CsNiCl3 (P63/mmc): calculated and measured properties

Highest zone-center phonon (calculated without LO-TO splitting). Calculations give 284 cm⁻¹ with r2SCAN+U+rVV10. Measurements give 258.1 cm⁻¹ (powder, Raman at room temperature).

C11. Calculations give 39.57 GPa with r2SCAN+rVV10, 23.84 GPa with PBE, 26.69 GPa with PET-OMat-S (machine-learned potential) and 39.3 GPa with r2SCAN+U+rVV10. Measurements give 37.7 GPa (295 K, Brillouin scattering) and 35.8 GPa (295 K, ultrasonic phase comparison).

Lattice constant a. Calculations give 7.363 Å with PBE, 7.222 Å with r2SCAN and 7.094 Å with PBEsol. Experiment gives 7.17 Å (BaNiO3 type), 7.18 Å (hexagonal), 7.176 Å (295 K, powder X-ray diffraction) and 7.119 Å (100 K, diffraction).

C33. Calculations give 66.4 GPa with r2SCAN+U+rVV10, 48.58 GPa with PBE, 48.47 GPa with PET-OMat-S (machine-learned potential) and 66.93 GPa with r2SCAN+rVV10. Measurements give 62.5 GPa (295 K, ultrasonic phase comparison).

C44. Calculations give 8.28 GPa with r2SCAN+rVV10, 2.67 GPa with PET-OMat-S (machine-learned potential), 3.26 GPa with PBE and 8.1 GPa with r2SCAN+U+rVV10. Experiment gives 6 GPa (295 K, ultrasonic phase comparison).